r2SCAN run on Pd3Zn2In (space group P4/mmm) finished: volume per atom = 15 A^3/atom
r2SCAN run on Zn2InGa8 (space group Cm) finished: volume per atom = 19 A^3/atom
r²SCAN+rVV10 run on Ti3VTe8 (space group R-3m) finished: volume per atom = 28 A^3/atom
r²SCAN+rVV10 run on FrK2Ag3P2 (space group R-3m) finished: volume per atom = 27 A^3/atom
r²SCAN+U run on CaCuMg30O32 (space group P4/mmm) finished: volume per atom = 9 A^3/atom
r2SCAN run on Na2SiN2 (space group Ibam) finished: volume per atom = 12 A^3/atom
r2SCAN run on Rb2BaTa2O7 (space group I4/mmm) finished: volume per atom = 15 A^3/atom
r2SCAN run on Mg5Ag (space group Cm) finished: volume per atom = 21 A^3/atom
r2SCAN run on Ni2RhGa (space group P4/mmm) finished: volume per atom = 12 A^3/atom
r2SCAN run on RbNb2PS10 (space group Pc) finished: volume per atom = 25 A^3/atom [measured: volume 23.65 Å³/atom (293 K, diffraction)]
r2SCAN run on ScHfFeRh (space group P4mm) finished: volume per atom = 16 A^3/atom
r²SCAN+rVV10 run on CsZrPS5 (space group P-1) finished: volume per atom = 28 A^3/atom
r2SCAN run on AuZn2 (space group Pnma) finished: volume per atom = 15 A^3/atom
r2SCAN run on NaGe6As6 (space group C2/m) finished: volume per atom = 24 A^3/atom
r2SCAN run on CaCoSi3 (space group Cmmm) finished: volume per atom = 17 A^3/atom
r2SCAN run on Ca2NiPt3Ge4 (space group P-4m2) finished: volume per atom = 18 A^3/atom